First-principles data

Crystal; Space group; Method; Remark; Result; experiment
orthorhombic manganese monophosphide; No. 62; r2SCAN+rVV10; -; "max. atomic moment 2.19 μB; spontaneous magnetization 0.00 T; Fermi-level spin polarization magnitude 0.00 %; FM stabilisation energy against the most favourable competing order -20.8 meV per magnetic atom"; ordered moment = 1.29 μB (for Mn, roughly, in the ferromagnetic phase), saturation moment per atom = 0.65 μB (MnP type, saturation magnetisation)
GeTiY; No. 62; GGA-PBEsol; -; "max. atomic moment 0.63 μB; spontaneous magnetization 0.20 T; Fermi-level spin polarization magnitude 7 %; FM stabilisation energy against the most favourable competing order 5 meV per magnetic atom"; -
CGeSn; No. 147; r²SCAN; the magnetic order is undecided; "max. atomic moment 0.16 μB; spontaneous magnetization 0.01 T; Fermi-level spin polarization magnitude 27 %"; -
CrGe3; No. 51; r²SCAN; -; "max. atomic moment 3.29 μB; spontaneous magnetization 0.00 T; Fermi-level spin polarization magnitude 0.00 %"; -
Mn3Na2O6Si; No. 157; r2SCAN+U; -; "max. atomic moment 4.02 μB; spontaneous magnetization 0.00 T; FM stabilisation energy against the most favourable competing order -77 meV per magnetic atom"; -
GaGdMnO6Sr; No. 4; r2SCAN+U; the magnetic order is undecided; "max. atomic moment 6.89 μB; spontaneous magnetization 0.00 T; FM stabilisation energy against the most favourable competing order 0.0 meV per magnetic atom"; -
B24Fe11Mn; No. 6; r²SCAN; the magnetic order is undecided; "max. atomic moment 0.33 μB; spontaneous magnetization 0.04 T; Fermi-level spin polarization magnitude 67 %; FM stabilisation energy against the most favourable competing order 0.0 meV per magnetic atom"; -
LiNbO3-type FeScO3; R3c; r²SCAN; -; "max. atomic moment 3.76 μB; spontaneous magnetization 0.00 T; FM stabilisation energy against the most favourable competing order -237 meV per magnetic atom"; ordered moment = 3.71 μB (for Fe, roughly, at 5 K)
IrO6YZr; No. 29; HSE06; -; "max. atomic moment 0.67 μB; spontaneous magnetization 0.00 T; FM stabilisation energy against the most favourable competing order -39 meV per magnetic atom"; -
Al5InMn3; No. 129; r²SCAN; the magnetic order is undecided; "max. atomic moment 3.36 μB; spontaneous magnetization 0.25 T; Fermi-level spin polarization magnitude 34 %; FM stabilisation energy against the most favourable competing order -70 meV per magnetic atom"; -
Bi3Ca6MnN2; No. 139; r2SCAN+rVV10; the magnetic order is undecided; "max. atomic moment 3.48 μB; spontaneous magnetization 0.17 T; Fermi-level spin polarization magnitude 43 %; FM stabilisation energy against the most favourable competing order 2 meV per magnetic atom"; -
Ga4In3O24V9; No. 164; r2SCAN+U; the magnetic order is undecided; "max. atomic moment 1.50 μB; spontaneous magnetization 0.00 T; FM stabilisation energy against the most favourable competing order -39.2 meV per magnetic atom"; -